optB88-vdW run on Hg3 Mg1 Ni1 Rh1 (No. 12), under 4 GPa pressure finished: density of states N(E) averaged over approximately EF ± 0.2 eV = 0.432 states/eV per atom
r²SCAN run on CuAu-ordered GaAlAs2 (P-4m2), at 2 GPa finished: a-axis length = 3.980 angstrom, c-axis length = 5.617 angstrom, D_calc = 4.601 g/cm^3, mean nearest-neighbour (NN) spacing = 2.434 angstrom, shortest Al–neighbor distance in the first coordination shell = 2.433 angstrom, maximum first-shell bond length around aluminum = 2.433 angstrom
HSE run on Br1 Cl1 Pb3 S2 (No. 8) finished: theoretical minimum direct energy gap = 2.135 eV
HSE12s run on ordered Ga₀.₂₅In₀.₅Al₀.₂₅N (No. 65) finished: theoretical minimum direct energy gap = 2.005 eV
N12 run on MgNiAl2 (Cmcm) finished: cell volume per atom = 15 Å³ per atom
PET-OMat-S (machine-learned potential) run on Be2 P2 Sr1 (No. 139) finished: shear modulus (VRH average) = 33.47 GPa, Young's modulus E in the Hill approximation = 85.73 GPa, C11 = 159.0 GPa, C12 = 15.59 GPa, C13 = 33.02 GPa, C33 = 108.8 GPa
r²SCAN run on SrMgO2 (P4/mmm) finished: cell volume per atom = 14 Å³ per atom
MS2 run on wurtzite cadmium oxide (No. 186) finished: cell volume per atom = 16 Å³ per atom [measured: CdO (Fm-3m): volume = 12.95 Å³/atom (diffraction)]
GGA-PBEsol run on Al2 Ge1 S1 (No. 122) finished: theoretical bandgap energy = 1.1 eV
r2SCAN+D3(BJ) run on Nb1 S2 Se2 W1 (No. 156) finished: cell volume per atom = 20 Å³ per atom
HSE06+BSE run on Al1 Cs2 H6 K1 (No. 225) finished: refractive index at 589 nm including excitonic effects = 2.091
HSE run on ordered Cd₀.₄Hg₀.₄Zn₀.₂S (No. 8) finished: theoretical minimum direct energy gap = 1.449 eV, mh* (harmonic average over directions) = 0.325 m_e
HSE run on Ca4PI5 (C2/m) finished: cell volume per atom = 37 Å³ per atom
rVV10 run on Pt2 Se6 Ti1 (No. 164), under 2 GPa pressure (remark: without LO-TO splitting) finished: highest optical phonon frequency at Γ = 273 1/cm
HSE run on CdB2TiO6 (R-3) finished: formation energy from the elements = -2.5 eV/atom
GGA-PBEsol run on LiScPtSn (F-43m) finished: lowest optical-branch frequency at the BZ center (negative for an imaginary mode) = 139.7 1/cm, mean phonon thermal conductivity κph at a temperature of 300 K = 7.171 W/mK, average lattice thermal conductivity of the isotopically pure crystal at room temperature = 7.297 W/mK, orientationally averaged electronic relative permittivity εr,∞ = 17.62, zero-frequency electronic refractive index (directional average) = 4.198, birefringence (ne − no) = 0.000
r2SCAN+D3(BJ)-ATM run on ordered Sr₀.₂₅Ca₀.₇₅O (No. 221), biaxially strained by +2% in the (001) plane finished: cell volume per atom = 15 Å³ per atom
WC run on Ta3CN2 (P-62m) finished: theoretical bandgap energy = 0.0 eV
GGA-PBEsol run on CaAg2Se2 (P-3m1) finished: formation energy from the elements = -0.8 eV/atom
rev-vdW-DF2 run on Sn2SeS3 (R-3m) finished: formation energy from the elements = -0.5 eV/atom
GGA-PBEsol run on Au1 Pd2 (No. 71), at the lattice parameters of AuAg₂ finished: density of states N(E) averaged over approximately EF ± 0.2 eV = 1.646 states/eV per atom, mean magnitude of the group velocity on the Fermi surface = 2.456 10⁵ m/s
PET-OMat-S (machine-learned potential) run on NbIrGa (P-62m) finished: cell volume per atom = 16 Å³ per atom
GGA-PBEsol run on As1 Ba2 O6 Ta1 (No. 225) finished: lowest optical-branch frequency at the BZ center (negative for an imaginary mode) = -154.1 1/cm, orientationally averaged electronic relative permittivity εr,∞ = 6.184, zero-frequency electronic refractive index (directional average) = 2.487, birefringence (ne − no) = 0.000
EAM (force field) run on Ta1 W1 (No. 67) finished: cell volume per atom = 17 Å³ per atom
HSE run on Al1 Ga1 O3 (No. 148) finished: theoretical bandgap energy = 6.0 eV [measured: Al1 Ga1 O3 (alloy, R-3c): band gap = 6.45 eV (film, XPS energy-loss onset)]
r2SCAN+D3(BJ) run on Pt1 S4 Sn1 (No. 164), under 0.5 GPa pressure finished: ΔV/V0 = -1.657 %
PET-OMat-S (machine-learned potential) run on As1 Ba4 Cl5 (No. 71) finished: elastic-constant Debye temperature TD = 182.4 K
PET-OMat-S (machine-learned potential) run on ordered MgAgGaSe₀.₅S₂.₅ (No. 1) finished: cell volume per atom = 23 Å³ per atom
CAM-B3LYP run on Cu1 O1 S1 Y1 (No. 129), at the lattice parameters of YCuOSe finished: theoretical bandgap energy = 5.5 eV
MACE-MPA-0 (machine-learned potential) run on InGaAl2O6 (R3m) finished: compression modulus = 183 GPa
vdW-DF2 run on TaMo7 (Cmmm) (remark: doubtful: it includes the strain energy of another functional's geometry) finished: formation energy from the elements = 0.0 eV/atom
GGA-PBEsol run on scandium niobate (No. 15) finished: formation energy from the elements = -3.1 eV/atom